Simulation summary

| Formula | Symmetry | Functional | Remark | Volume per atom [Å3/atom] | experiment |
|---|---|---|---|---|---|
| As5P3O12 | P1 | LDA | - | 13.5 | - |
| antiperovskite Mn4N | - | PET-OMat-S (machine-learned potential) | - | 10.5 | volume = 11.57 Å³/atom (diffraction) |
| wurtzite InSb | P63mc | AM05 | - | 35.4 | InSb (F-43m): volume = 33.98 Å³/atom (diffraction) |
| PtFe | Pm-3m | PBEsol | not the ground state | 13.7 | PtFe (P4/mmm): volume = 13.80 Å³/atom (diffraction) |
| barium chloride (BaCl2) | P-62m, hexagonal | LAK | - | 30.2 | BaCl2 (Fm-3m): volume = 32.95 Å³/atom (diffraction) |
| W-Ta-Ir-Pt compound WTaIrPt | Pmm2, orthorhombic | r2SCAN | - | 15.6 | - |
| LT-TiPtGe | - | PET-MAD-S 1.6 (machine-learned potential) | - | 17.5 | - |
| zirconium vanadium fluoride (ZrVF6) | Fm-3m, cubic | PET-OMat-S (machine-learned potential) | - | 17.7 | volume = 16.74 Å³/atom (diffraction) |